Compound, Space group, Functional, Unit cell dimension a [angstrom], expt.
RhZn, Pm-3m, DFT (PBEsol), 2.973, a = 3.009 Å (X-ray diffraction)